First-principles data

DFT (LDA) run on C16H15 (#2), at 0.5 GPa finished: computed bandgap = 1.2 eV
hybrid DFT (HSE06) run on Ag4Be2SiGeS8 (#38) finished: computed minimum direct band gap = 2.101 eV
AM05 run on barium manganese arsenide (#139) finished: electronic DOS in a window of about ±0.2 eV centered on the Fermi energy = 0.224 states/eV per atom, largest local magnetic moment (spin contribution) = 3.070 μB; vs measured: ordered moment 3.88 μB (tetragonal ThCr2Si2-type, for Mn, 10 K, neutron powder diffraction)
DFT-PBEsol run on BaYLiTe3 (P21/m) finished: formation energy from the elements = -1.5 eV atom⁻¹
DFT-PBEsol run on BiInSi2O7 (#5) finished: photon energy at which the absorption coefficient reaches 10 μm⁻¹ = 4.107 eV, reflectance (589 nm) = 12.46 %, n at 589 nm = 2.091, k at 589 nm = 0.000, n at 193 nm = 2.093, k at 193 nm = 1.041
DFT (r2SCAN) run on BiTl2FeO6 (R3) (remark: not the ground state) finished: elastic constant C33 = 143.9 GPa, elastic constant C44 = 41.58 GPa, largest local magnetic moment (spin contribution) = 4.016 μB, VRH Poisson's ratio = 0.364, longitudinal wave velocity of the polycrystalline aggregate = 4.598 km s⁻¹, speed of sound (shear waves, polycrystal) = 2.129 km s⁻¹
MACE-MPA-0 (machine-learned potential) run on SnRh2Cr (#139) finished: formation energy from the elements = -0.3 eV atom⁻¹
DFT (LDA) run on lead(IV) sulfide (#14) finished: volume = 24 A^3/atom
MACE-MPA-0 (machine-learned potential) run on Ru2NiCuAl2 (P4mm) (remark: without LO-TO splitting) finished: highest Γ-point phonon frequency = 348 cm^-1
DFT (r2SCAN) run on hexagonal diamond silicon finished: computed bandgap = 0.6 eV; vs measured: band gap 1.2 eV (4-layer polytype, optical transmission)
PET-MAD-S 1.6 (machine-learned potential) run on Ga2AlN2Sb (P3m1) finished: formation energy from the elements = -0.5 eV atom⁻¹
r²SCAN+rVV10 run on NbHfSe3Te (#6) finished: mass density = 7.123 g cm⁻³, mean nearest-neighbour (NN) spacing = 2.655 angstrom, unit-cell parameter a = 6.349 angstrom, cell length b = 3.656 angstrom, c lattice constant = 12.78 angstrom, cell angle beta (conventional cell) = 90.14 degrees
DFT-PBEsol run on MgZn2HgSe4 (Ama2) finished: electron band mass = 0.07 m₀
DD-RSH-CAM run on Mg4RbAs3 (#123) finished: computed minimum direct band gap = 2.211 eV
DFT-PBEsol run on Cr3Ti2Sc (#123), +3.6% biaxial strain in the (001) plane (remark: doubtful) finished: unit-cell parameter a = 3.199 angstrom, c lattice constant = 9.199 angstrom, mass density = 5.232 g cm⁻³, mean nearest-neighbour (NN) spacing = 2.703 angstrom, d_min(Cr–first shell) = 2.659 angstrom, distance from chromium to the furthest atom in its first coordination sphere = 3.199 angstrom
r²SCAN+D3(BJ) run on NaLiV2Se3S (C2/m) finished: hole effective mass (harmonic mean over directions) = 1.172 m₀